DFT results

Cu2Sb2S5, sheet; r2SCAN+D3(BJ)-ATM; work function: 5.96 eV
InCuAgSc (110) (No. 216), d_slab = 13.8 Å; HSE06; work function: 4.10 eV
Zn₄Ag (110) (No. 71), d_slab = 9.2 Å; r²SCAN; work function: 4.49 eV
ZrTiPd2 (P4/mmm), (110) surface, 8.7 Å film; HSE06; work function: 3.82 eV
Cr3C (Pnma), (010) surface, 9.9 Å film; HSE06; work function: 4.33 eV
CuIr₂Nb, film with its surfaces parallel to the (100) planes, film thickness ca. 8 Å, Miller indices {110} in the underlying tetragonal lattice, Ag substitution at the outermost Cu positions; TM; work function: 4.66 eV
CuAu₂Sr (101̄0) (No. 166), d_slab = 6.4 Å; r²SCAN; work function: 3.67 eV
Sr8MgIn2 (Immm), (001) surface, 16.1 Å film; r²SCAN; work function: 2.88 eV
BaYb2NiO5, (100) film, about 7 Å thick, with Mn for the outermost Ni; PBEsol+SOC (remark: doubtful); work function: 2.34 eV
Np2Pd2In (P4/mbm), (100) surface, 3.8 Å film; PBEsol (remark: not the ground state); work function: 3.28 eV
PdPtMg₃, film with its surfaces parallel to the (001) planes, film thickness ca. 9 Å, Miller indices {110} in the underlying tetragonal lattice, Ag substitution at the outermost Mg positions; r²SCAN; work function: 4.56 eV
InLa₃Mg₂ (110) (No. 123), d_slab = 13.8 Å; PBEsol; work function: 3.35 eV
RhV (001) (No. 10), d_slab = 19.5 Å; mBEEF; work function: 4.76 eV
AlCu₃Ag₂ (110) (No. 10), d_slab = 9.4 Å; r²SCAN; work function: 4.51 eV
NiS₂ (100) (No. 58), d_slab = 18.1 Å; r2SCAN+rVV10; work function: 5.21 eV
Au₃Mn (0001) (No. 194), d_slab = 9.4 Å; HSE06 (remark: not the ground state); work function: 4.82 eV
CuYSb₂ (100) (No. 129), d_slab = 10.6 Å; r²SCAN; work function: 4.37 eV
Fe₄Mn (010) (No. 69), d_slab = 7.8 Å; rMS-RPBEl (remark: doubtful); work function: 4.56 eV
Sr₂Ba₅ (112̄0) (No. 166), d_slab = 6.8 Å; r²SCAN; work function: 2.38 eV
InWO₄ (010) (No. 65), d_slab = 10.5 Å; PBEsol; work function: 4.43 eV
MnCoPt2Ni2 (P2/m), (001) surface, 6.3 Å film; BEEF-vdW; work function: 5.18 eV
ZrYGe (001) (No. 139), d_slab = 7.9 Å; vdW-DF3-opt1; work function: 3.02 eV
VSe₂ (No. 194), isolated sheet, 4-layer-thick film; HSE06+D3(BJ) (remark: doubtful); work function: 5.58 eV; vs experimental value: VSe2 (P-3m1): work function 5 eV (film, 1 layer, 300 K, synchrotron photoemission)
Mo₂W₃Ta₂, film with its surfaces parallel to the (101̄1) planes, thickness t ≈ 11 Å (ordered-cell indices), Ti substitution at the outermost Ta sites; HSE06; work function: 3.75 eV